Calculated properties

| Compound | Space group | Case | Method | Remark | Result | experiment |
|---|---|---|---|---|---|---|
| ordered TiSi0.5Ge0.5 | No. 187 | - | PBEsol | - | D(E) averaged from about 0.4 eV below to about 0.4 eV above EF 0.582 states/eV per atom | - |
| La3Mg | No. 221 | (111) slab, 8.7-Å-thick slab | PBEsol | - | ⟨dNN⟩ 3.475 Å; z_max − z_min of the slab's atomic positions 5.737 Å; min. internuclear distance 3.460 Å | - |
| NbWAl10 | P312 | - | LDA | doubtful | D(E) averaged from about 0.4 eV below to about 0.4 eV above EF 0.298 states/eV per atom | - |
| LuAP | No. 161 | neutral Lu vacancy, cell size N_atoms = 40 | r2SCAN | - | M_tot per cell 3 μB; maximum site-projected spin moment 0.437 μB | - |
| BaCdO2 | P4/mmm | - | PBE | - | volumetric mass density 6.373 g/cm^3; ⟨dNN⟩ 2.620 Å; average bond length from Ba to its 6 closest atoms 2.638 Å; average bond length from Cd to its 6 closest atoms 2.638 Å | - |
| 2H delafossite silver aluminate | - | (11-20) slab, 4.3-Å-thick slab | HSE06@PBE | - | E_vac − E_VBM 6.27 eV | - |
| Sb2SeTe2 | P1 | neutral O interstitial, 30-atom cell, from the pure elements | SevenNet-l3i5+D3(BJ) (machine-learned potential) | - | defect formation enthalpy ΔHf -0.95 eV | - |
| VCr | No. 221 | - | PBEsol | - | D(E) averaged from about 0.4 eV below to about 0.4 eV above EF 0.892 states/eV per atom; direction-averaged Drude plasma frequency 7.502 eV; mean ρ0 × λ over crystal directions 5.617 10⁻¹⁶ Ω m² | - |
| BiSbSe2Te | C2/m | - | MACE-MPA-0+D3(BJ) (machine-learned potential) | - | bulk modulus B0 35 GPa | BiSbSe2Te (alloy, R-3m): bulk modulus 46.5 GPa (high-pressure X-ray diffraction) |
| Bi2InSbTe6 | No. 6 | atomically thin sheet, 2L | PBE+D3(BJ) | - | cleaving energy 0.46 J m-2 | - |
| FeTeS | No. 31 | (100) slab, 7.2-Å-thick slab | optB86b-vdW | doubtful | work function φ 4.94 eV | - |
| antimony | - | (0001)-oriented film, ~15 Å thick, outermost Sb replaced by Sn | PBEsol | doubtful | work function φ 4.60 eV | - |
| Al3Sn | No. 139 | - | WC | - | D(E) averaged from about 0.4 eV below to about 0.4 eV above EF 0.474 states/eV per atom | - |
| vacancy-ordered double perovskite Rb2TiCl6 | Fm-3m | (111) surface, 11.8 Å film | PBE | - | E_vac − E_VBM 6.73 eV | - |
| PdNiGeSi | No. 31 | - | PBEsol | - | ΔEf -0.48 eV atom⁻¹ | - |
| Pd3Ni | C2/c | (001) surface, 8.8 Å film | EAM (force field) | - | surface energy γ 1.52 J m-2 | - |
| K2TiF6 | P-3m1 | neutral F interstitial, 27-atom cell, from the pure elements | r2SCAN | doubtful: it includes the strain energy of another functional's geometry | defect formation enthalpy ΔHf 1.00 eV | - |
| HfZrN2 | P4/mmm | As substituting for N (next to 2 Hf and 4 Zr), 1 in 16 | PBEsol | - | substitution energy E_sub 5.28 eV | - |
| MgZn5Se3Te3 | No. 156 | neutral antisite Mg on the Te sublattice (next to 3 Mg and 1 Zn), cell size N_atoms = 36 | PBEsol | - | average outward displacement of the defect's nearest neighbors 0.017 Å; greatest distance moved by any host atom 0.345 Å | - |
| K2ZnS2O6 | No. 166 | - | PBEsol | - | cell volume per atom 13.5 Å^3/atom | - |
| spinel cadmium orthosilicate | - | - | r2SCAN | doubtful: it includes the strain energy of another functional's geometry | ΔEf -1.97 eV atom⁻¹ | - |
| CdZnO2 | Pmm2 | under +1% of biaxial strain in the (100) plane (on the ordered crystal's own axes) | PBE | - | unit-cell parameter a 3.368 Å; unit cell dimension b 3.458 Å; cell parameter along the c axis 5.018 Å | - |
| ordered In0.5Al0.5N | No. 156 | - | PET-OMat-S (machine-learned potential) | - | cell volume per atom 13.3 Å^3/atom | - |
| TaMoSe3Te | No. 156 | Sb-on-Se substitution (site 2 of 3), 16.7% Sb-doped | MS2 | - | D(E) averaged from about 0.4 eV below to about 0.4 eV above EF 0.383 states/eV per atom | - |
| In2Ga2Se3Te | No. 6 | atomically thin sheet, 1 monolayer | PBEsol+D3(BJ) | - | ΔEf -0.31 eV atom⁻¹ | - |
| orthorhombic TiNiSi | No. 62 | (001) slab, 3.5-Å-thick slab | PBE | - | work function φ 3.84 eV | - |
| YCuZn2 | No. 225 | - | PBE | - | Voigt-Reuss-Hill Poisson ratio ν_VRH 0.401; polycrystalline P-wave velocity 3.829 km s⁻¹; transverse elastic wave velocity in the polycrystal 1.559 km s⁻¹; Debye temperature derived from elastic moduli 202.7 K | - |
| MgZr | R-3m | (11-20) surface, 9.1 Å film | PBEsol | - | surface energy γ 1.43 J m-2 | - |
| ordered InSe0.5S0.5 | No. 160 | - | rVV10 | without LO-TO splitting | highest optical phonon frequency at Γ 260 cm⁻¹ | - |
| cubic perovskite potassium nickel trifluoride | - | neutral K vacancy, cell size N_atoms = 40 | PBEsol+U | doubtful | M_tot per cell 0.124 μB; maximum site-projected spin moment 1.816 μB | - |
| SnGeO4 | P-421m | - | MS2 | doubtful: it includes the strain energy of another functional's geometry | ΔEf -1.83 eV atom⁻¹ | - |
| Bi2Sb2Se3Te3 | C2/m | (010) surface, 8.4 Å film | PBEsol | - | surface energy γ 0.40 J m-2 | - |